Calculations on α-LiAlO2 (R-3m) (-1.5% uniaxial strain along [0001]) with GW (G₀W₀@PBE) yield a computed electronic band gap of 9.0 eV.
Calculations on RuSbS (P21/c) (-0.75% uniaxial strain along [010]) with PBE yield a computed electronic band gap of 1.0 eV.
Experimentally, unstrained W0.5Mo0.5S2 (alloy, P63/mmc) has a band gap of 1.4 eV (photoluminescence at ambient conditions). Calculations on ordered W0.5Mo0.5S2 (Pm) ((001) biaxial strain, ε = -1.2%) with GFN1-xTB (tight binding) yield a computed electronic band gap of 0.0 eV.
Calculations on Al3SbAs2 (P3m1) (using the Ga3SbAs2 cell parameters) with PBE+SOC yield a computed electronic band gap of 0.5 eV.
Experiment gives unstrained ZrO2 (tetragonal, P42/nmc) a band gap of 5.8 eV. With GLLB-SC, we obtain for t-ZrO2 ((001) biaxial strain, ε = +2.4%) a computed electronic band gap of 6.6 eV.
With LDA, we obtain for ordered AlAs0.25P0.75 (P-43m) a computed electronic band gap of 1.1 eV.
With LDA, we obtain for Au2S3 (gold sulfide) (Fdd2) a computed electronic band gap of 0.0 eV.
In experiments on Ge2SSe (alloy, Pnma), the band gap is 1.28 eV (optical absorption). With HSE06, we obtain for Ge2SSe (Pmc21) a computed electronic band gap of 1.5 eV.
With PBEsol, we obtain for PtPd4RuSi3 (platinum palladium ruthenium silicide) (Pm) a computed electronic band gap of 0.0 eV.
Calculations on ordered Sc0.8Al0.2N (I4/mmm) (pressurized to 7.5 GPa) with LDA yield a computed electronic band gap of 0.0 eV.
Calculations on BeLa2Sb2Se (P-6m2) with LDA (VWN) yield a computed electronic band gap of 0.4 eV.
Calculations on In5GaSb6 (indium gallium antimonide) (Pm) with r²SCAN (remark: doubtful: so small a gap may close between the k-points) yield a computed electronic band gap of 0.0 eV.
With HSE06@PBE, we obtain for SrHfCO (R3m) ((0001) biaxial strain, ε = -0.8%) a computed electronic band gap of 1.8 eV.
As measured, unstrained BAs (cubic (zinc blende), F-43m) has a band gap of 1.82 eV (single crystal, 300 K, UV-visible absorption). Calculations on BAs (P63mc) (on the lattice of BP) with PBE0@PBE yield a computed electronic band gap of 1.8 eV.
With GW (G₀W₀@PBE), we obtain for marcasite FeS2 (Pnnm) (+2% biaxial strain in the (001) plane) a computed electronic band gap of 0.7 eV.
With revPBE, we obtain for a freestanding sheet of CoTe2 (cobalt telluride) a computed electronic band gap of 0.0 eV.